Task: estimate the PBEsol result for AuIn2 (space group #225).
Answer: calculated bandgap 0.00 eV
Measurements on AuIn2 (Fm-3m) find a band gap of 0 eV (a metal, no gap).